Experimentally, MgSiN2 (wurtzite-type superstructure, orthorhombic, Pna21) has a band gap of 5.6 eV (powder, X-ray absorption and emission spectroscopy). AM05 gives MgSiN2 (magnesium silicon nitride) in R3m a calculated bandgap of 1.5 eV.
In experiments on SrTiO3 (perovskite), the band gap is 3.2 eV (approximate value). GW (G₀W₀@LDA) gives SrTiO3 (STO) in P4mm a calculated bandgap of 3.4 eV.
LDA predicts that Sn4TiS2Se8 in P3m1 (remark: doubtful: the gap is so narrow that the bands may be crossed or inverted) has a calculated bandgap of 0.1 eV.
HSE06@PBE gives CdZnPbGeO6 in R3 a calculated bandgap of 2.0 eV.